compound & space group & case & functional & remark & result & measured \\
\hline
Nb$_{2}$CN & #25 & - & DFT (LDA) & - & density of states within about 0.4 eV of the Fermi energy 0.528 states/eV per atom & - \\
CdZn$_{11}$ & #25 & - & DFT-PBE & doubtful & density of states within about 0.4 eV of the Fermi energy 0.283 states/eV per atom & - \\
Ta3Co8Al & C2/m & - & RPBE & - & density of states within about 0.4 eV of the Fermi energy 0.715 states/eV per atom & - \\
CsMn$_{2}$P$_{2}$ & #139 & As$_\text{P}$, with 25% arsenic & MS2 & - & density of states within about 0.4 eV of the Fermi energy 0.470 states/eV per atom; degree of spin polarisation around E$_{F}$ -48.55 %; M$_{tot}$ per cell 7.968 μB; highest spin magnetic moment among all atomic sites 2.049 μB & - \\
HfWCN & P3m1 & - & DFT-PBE & - & density of states within about 0.4 eV of the Fermi energy 0.386 states/eV per atom & - \\
Sr$_{2}$Ca$_{2}$InBi & #25 & - & DFT-r2SCAN & - & density of states within about 0.4 eV of the Fermi energy 0.609 states/eV per atom; energy relative to the composition-weighted average of Ca$_{4}$InBi and Sr$_{4}$InBi in their P4mm forms 0.136 meV/atom & - \\
TiTa2Nb2N5 & I4/mmm & - & DFT-r2SCAN & - & density of states within about 0.4 eV of the Fermi energy 0.435 states/eV per atom & - \\
NbMoS$_{2}$Se$_{2}$ & #187 & v$_\text{Mo}^{0}$, periodic cell with 24 atoms & vdW-DF-cx & - & density of states within about 0.4 eV of the Fermi energy 0.695 states/eV per atom & - \\
AlIn & #166 & Ga$_\text{In}$, on 1 of 16 sublattice sites & DFT-PBEsol & doubtful: the k-mesh, or the interpolation on it, may be too coarse & density of states within about 0.4 eV of the Fermi energy 0.344 states/eV per atom & - \\
ScV$_{2}$N$_{2}$Br & #187 & Se$_\text{Br}$, on 1 of 4 sublattice sites & DFT-PBE & - & density of states within about 0.4 eV of the Fermi energy 0.707 states/eV per atom; degree of spin polarisation around E$_{F}$ 6.76 %; M$_{tot}$ per cell 1.539 μB; highest spin magnetic moment among all atomic sites 0.553 μB & - \\
HfZr2TiN4 & R3m & - & DFT-PBEsol & - & density of states within about 0.4 eV of the Fermi energy 0.332 states/eV per atom & - \\
tetragonal CuMnAs & #129 & - & DFT-PBE & - & density of states within about 0.4 eV of the Fermi energy 0.378 states/eV per atom; highest spin magnetic moment among all atomic sites 3.407 μB & CuMnAs (tetragonal Cu2Sb type, P4/nmm): ordered moment 3.6 μB (film, for Mn, 300 K, neutron diffraction) \\
BaHfAl$_{4}$ & #160 & Al$_\text{Hf}^{0}$, +1% biaxial strain in the (111) plane, 24-atom supercell & DFT-r2SCAN & - & density of states within about 0.4 eV of the Fermi energy 0.507 states/eV per atom & - \\
TaNbCN & #156 & Ta$_\text{Nb}^{0}$, periodic cell with 36 atoms & DFT-PBEsol & - & density of states within about 0.4 eV of the Fermi energy 0.556 states/eV per atom & - \\
FeCoSi & #164 & Ga$_\text{Fe}$ (site 2 of 2), -1.2% biaxial strain in the (0001) plane (indexed on the ordered cell), 16.7% Ga doping & DFT-PBE & - & density of states within about 0.4 eV of the Fermi energy 0.591 states/eV per atom; degree of spin polarisation around E$_{F}$ 4.16 %; M$_{tot}$ per cell 12.8 μB; highest spin magnetic moment among all atomic sites 2.694 μB & - \\
AuZnPt4 & Pm & - & DFT-PBEsol & - & density of states within about 0.4 eV of the Fermi energy 0.723 states/eV per atom & - \\
Ir$_{3}$Co$_{7}$ & #156 & Ni$_\text{Co}$ (site 6 of 7), with 4.76% nickel & DFT-PBEsol & - & density of states within about 0.4 eV of the Fermi energy 1.135 states/eV per atom; degree of spin polarisation around E$_{F}$ -22.89 %; highest spin magnetic moment among all atomic sites 1.663 μB & - \\
Hf$_{2}$TiC$_{3}$ & #164 & v$_\text{Ti}^{0}$, periodic cell with 24 atoms & DFT-PBE & - & density of states within about 0.4 eV of the Fermi energy 0.287 states/eV per atom & - \\
WGeSi & #107 & Ga$_\text{Ge}$, on 1 of 9 sublattice sites & DFT-PBEsol & - & density of states within about 0.4 eV of the Fermi energy 0.214 states/eV per atom & - \\
D022 ZrAl$_{3}$ & - & Cd$_\text{Al}$ (site 2 of 2), on 1 of 27 sublattice sites & DFT-PBEsol & - & density of states within about 0.4 eV of the Fermi energy 0.397 states/eV per atom & - \\
Au3Ag5 & P-6m2 & - & DFT-r2SCAN & - & density of states within about 0.4 eV of the Fermi energy 0.285 states/eV per atom & - \\
CaIrSi$_{3}$ & #107 & As$_\text{Si}$ (5-fold site), on 1 of 15 sublattice sites & optB88-vdW & - & density of states within about 0.4 eV of the Fermi energy 0.346 states/eV per atom & - \\
Ti$_{2}$TaNbB$_{8}$ & #47 & H$_\text{i}^{0}$, periodic cell with 24 atoms & AM05 & - & density of states within about 0.4 eV of the Fermi energy 0.256 states/eV per atom & - \\
TiTaC$_{2}$ & #123 & Zr$_\text{Ta}$, on 1 of 8 sublattice sites & DFT-PBE & doubtful & density of states within about 0.4 eV of the Fermi energy 0.277 states/eV per atom & - \\